Calculated properties

MgSnTe2 (P4/nmm)
functional: PET-OMAD-S (machine-learned potential)
cell volume per atom: 28 A^3/atom

S (P3_221)
functional: GLLB-SC
electron effective mass m*: 1.05 m_e

BaBiO3 (Pm-3m)
functional: DFT-PBEsol
cell volume per atom: 17 A^3/atom
lab value: BaBiO3 (C2/m): volume = 16.35 Å³/atom (diffraction)

Co4PdCu (P-6)
functional: DFT (r2SCAN)
ΔHf: 0.1 eV/atom